{"formula": "HfZrN2O", "sg": "I4mm", "xc": "PBEsol", "enthalpy of formation [eV atom⁻¹]": -2.2}
{"formula": "Rb2InScS4", "sg": "P-3m1", "xc": "HSE06", "theoretical smallest direct gap [eV]": 3.199}
{"formula": "AlCd8", "sg": "I4/mmm", "xc": "PBEsol", "remark": "without LO-TO splitting", "highest-frequency Γ mode without LO–TO splitting [1/cm]": 160}
{"formula": "V2MoS6", "sg": "R-3", "xc": "optB88-vdW", "remark": "doubtful: it includes the strain energy of another functional's geometry", "enthalpy of formation [eV atom⁻¹]": -1.0}
{"formula": "Ni5CoSc2B4", "sg": "Cmmm", "xc": "HSE06", "DOS near EF (about ±0.4 eV) [states/eV per atom]": 0.334, "frequency of the highest optical mode at Γ in the computed cell [1/cm]": 701.4}
{"formula": "Ga2Al2BP5", "sg": "R3m", "case": "+1.5% biaxial strain in the (10-10) plane, other dimensions held", "xc": "r2SCAN", "theoretical smallest direct gap [eV]": 0.998}
{"formula": "SbSeCl", "sg": "P63mc", "xc": "SCAN+rVV10", "average volume per atom [Å³ per atom]": 28}
{"formula": "Zn4GeSe5", "sg": "I4", "xc": "r2SCAN", "theoretical bandgap [eV]": 1.0}
{"formula": "Au2LiSbS4", "sg": "I-4", "xc": "SOGGA11", "lowest ω_opt(Γ) (< 0 if imaginary) [1/cm]": -40.85}
{"formula": "AlIn2Sb3", "sg": "Cm", "xc": "HSE12s", "DOS near EF (about ±0.2 eV) [states/eV per atom]": 0.325}
{"formula": "Be2Br3I", "sg": "Cm", "xc": "TASK", "me* [m_e]": 0.95}
{"formula": "RuMoTaW", "sg": "P4mm", "xc": "PBEsol", "enthalpy of formation [eV atom⁻¹]": -0.1}
{"formula": "Ru2PbO6", "sg": "P-31m", "case": "fixed PbMn2O6 cell", "xc": "r2SCAN", "theoretical bandgap [eV]": 0.0}
{"formula": "hcp Ti", "case": "+1.2% biaxial strain parallel to (10-10)", "xc": "PET-MAD-S 1.6 (machine-learned potential)", "average volume per atom [Å³ per atom]": 18, "measured": "unstrained Ti (P63/mmc): volume 17.66 Å³/atom (diffraction)"}
{"formula": "Sn2Pb9Si", "sg": "P3m1", "xc": "TASK", "DOS near EF (about ±0.4 eV) [states/eV per atom]": 0.201}
{"formula": "Sn2GeSiO8", "sg": "C2/m", "xc": "r2SCAN+rVV10", "hole eff. mass (directional harmonic avg.) [m_e]": 1.373}
{"formula": "BeCN2", "sg": "I-4m2", "case": "+3% biaxial strain parallel to (001)", "xc": "PBEsol", "average volume per atom [Å³ per atom]": 10}
{"formula": "SrHe2TiF6", "sg": "Fm-3m", "xc": "r2SCAN+D3(BJ)", "enthalpy of formation [eV atom⁻¹]": -3.1}
{"formula": "PdLa2Si3", "sg": "Pmm2", "case": "biaxially strained by +3% in the (001) plane, cell otherwise fixed", "xc": "TASK", "DOS near EF (about ±0.2 eV) [states/eV per atom]": 0.309}
{"formula": "Ta2Cr2C3", "sg": "C2/m", "xc": "HSE06", "DOS near EF (about ±0.2 eV) [states/eV per atom]": 0.255}
{"formula": "Zn2Au2La", "sg": "I4/mmm", "case": "ε_[001] = +1%, uniaxial", "xc": "vdW-DF-cx", "average volume per atom [Å³ per atom]": 20}
{"formula": "TlK2AsI6", "sg": "R3", "xc": "LDA", "average volume per atom [Å³ per atom]": 40}
{"formula": "CdBe2Se3", "sg": "Cc", "xc": "r2SCAN", "hole eff. mass (directional harmonic avg.) [m_e]": 0.459, "frequency of the highest optical mode at Γ in the computed cell [1/cm]": 507.9}
{"formula": "GaPTe2Se2", "sg": "P1", "xc": "r2SCAN", "theoretical bandgap [eV]": 1.0}